Computed values

zinc-blende CdTe in F-43m, No. 216, +3.38% shear strain between [001] and [110]; PET-MAD-S 1.6+D3(BJ) (machine-learned potential) (remark: doubtful); direction-averaged lattice contribution to the thermal conductivity at 300 K 5.267 W/mK; direction-averaged lattice contribution to the thermal conductivity at 300 K with every element isotopically pure 5.383 W/mK [experiment: unstrained CdTe (F-43m): thermal conductivity = 7.5 W/(m K) (300 K)]
As1 B1 Ga1 N1 in P-6m2, No. 187; r2SCAN+D3(BJ); conduction-band effective mass 0.10 m0
GaAl2BN4 in I-42m, at 9 GPa; LC-ωPBE; calculated energy band gap 9.54 eV
C2 Hf3 Sn2 Zr1 in P3m1, No. 156; MACE-MPA-0 (machine-learned potential); atomic volume 17.6 Å³ per atom